Simulation summary

formula & symmetry & case & theory & remark & result & experimental value \\
\hline
Ir4CuNi3 & No. 42 & - & r²SCAN & - & lattice constant a 5.335 Å; lattice constant b 8.605 Å; lattice constant c 8.875 Å; density 16.44 g/cm³; mean distance to the nearest neighbour 2.568 Å & - \\
CsCoCl3 & No. 194 & - & r²SCAN & - & lattice constant a 7.249 Å; lattice constant c 5.978 Å; density 3.640 g/cm³; mean distance to the nearest neighbour 2.683 Å & a = 7.202, c = 6.032 Å (diffraction) \\
CsCl-type SrS & - & pressurized to 1.5 GPa & HSE06 & - & lattice constant a 3.614 Å; density 4.210 g/cm³; mean distance to the nearest neighbour 3.130 Å; shortest distance from Sr to its first shell of neighbours 3.130 Å; longest distance from Sr to its first shell of neighbours 3.130 Å; change in volume -2.526 % & SrS (NaCl type, Fm-3m) at ambient pressure: density = 3.7 g/cm³ \\
V2Pt3Zn & P4/mmm & +0.8% biaxial strain in the (110) plane & r²SCAN & - & lattice constant a 2.730 Å; lattice constant c 11.45 Å; density 14.65 g/cm³; mean distance to the nearest neighbour 2.682 Å; shortest distance from Zn to its first shell of neighbours 2.724 Å; longest distance from Zn to its first shell of neighbours 2.746 Å & - \\
Al3SiCP2N & Pm & Pm order with 46% unlike pairs & HSE06 & - & lattice constant a 5.515 Å; lattice constant b 3.380 Å; lattice constant c 6.211 Å; density 2.825 g/cm³; mean distance to the nearest neighbour 2.015 Å & - \\
WCrNi6 & No. 25 & [010] axis strained uniaxially by -2% & GGA-PBEsol & - & lattice constant a 4.123 Å; lattice constant b 4.848 Å; lattice constant c 4.377 Å; density 11.16 g/cm³; mean distance to the nearest neighbour 2.400 Å; shortest distance from Cr to its first shell of neighbours 2.425 Å & - \\
K2TiN2 & P-3m1 & +1.2% biaxial strain in the (0001) plane & r²SCAN & - & lattice constant a 3.213 Å; lattice constant c 10.56 Å; density 2.709 g/cm³; mean distance to the nearest neighbour 2.323 Å; shortest distance from K to its first shell of neighbours 2.610 Å; longest distance from K to its first shell of neighbours 2.610 Å & - \\
LuBiAl2O6 & P4/mmm & - & r²SCAN & - & lattice constant a 5.246 Å; lattice constant c 3.702 Å; density 8.701 g/cm³; mean distance to the nearest neighbour 2.004 Å & - \\
Cu2ZnSnS4 & No. 40 & - & r²SCAN & - & lattice constant a 7.668 Å; lattice constant b 7.721 Å; lattice constant c 10.80 Å; density 4.565 g/cm³; mean distance to the nearest neighbour 2.303 Å; shortest distance from S to its first shell of neighbours 2.237 Å & Cu2ZnSnS4 (tetragonal): density = 4.55 g/cm³ (calculated from X-ray cell) \\
C15 ZrCo2 & Fd-3m & - & r²SCAN & - & lattice constant a 6.838 Å; density 8.686 g/cm³; mean distance to the nearest neighbour 2.557 Å & a = 6.94 Å (MgCu2 type), density = 8.46 g/cm³ \\
MnPd5As & No. 123 & - & GGA-PBEsol & not the ground state & lattice constant a 3.933 Å; lattice constant c 6.865 Å; density 10.35 g/cm³; mean distance to the nearest neighbour 2.556 Å; shortest distance from Pd to its first shell of neighbours 2.478 Å; longest distance from Pd to its first shell of neighbours 3.016 Å & - \\
Hf2CrMn & No. 225 & [111] axis strained uniaxially by -1% & GGA-PBEsol & - & lattice constant a 6.329 Å; density 12.16 g/cm³; mean distance to the nearest neighbour 2.715 Å; shortest distance from Cr to its first shell of neighbours 2.718 Å; longest distance from Cr to its first shell of neighbours 2.748 Å; mean transverse strain 0.337 % & - \\
double perovskite Ba2CuOsO6 & - & - & GGA-PBEsol & - & lattice constant a 5.557 Å; lattice constant c 8.535 Å; density 7.867 g/cm³; mean distance to the nearest neighbour 2.101 Å & - \\
Cd2LaRh & No. 63 & [010] axis strained uniaxially by +1% & r²SCAN & - & lattice constant a 4.267 Å; lattice constant b 9.927 Å; lattice constant c 8.631 Å; density 8.477 g/cm³; mean distance to the nearest neighbour 2.716 Å; shortest distance from Rh to its first shell of neighbours 2.588 Å & - \\
beta-Mg2V2O7 & - & - & HSE06 & - & lattice constant a 4.914 Å; lattice constant b 5.426 Å; lattice constant c 10.67 Å; density 3.260 g/cm³; mean distance to the nearest neighbour 1.744 Å; shortest distance from V to its first shell of neighbours 1.615 Å & a = 4.928, b = 5.416, c = 10.67 Å (powder X-ray diffraction, on the paper's own axes), density = 3.1 g/cm³ (triclinic, observed density) \\
NbSe2Cl2 & - & sheet, +1% uniaxial strain in its plane, at right angles to a shortest lattice vector & HSE06 & - & lattice constant a 6.345 Å; lattice constant b 11.50 Å; mean distance to the nearest neighbour 2.463 Å; height between the outermost atoms 4.321 Å; shortest distance from Nb to its first shell of neighbours 2.593 Å; longest distance from Nb to its first shell of neighbours 2.951 Å & - \\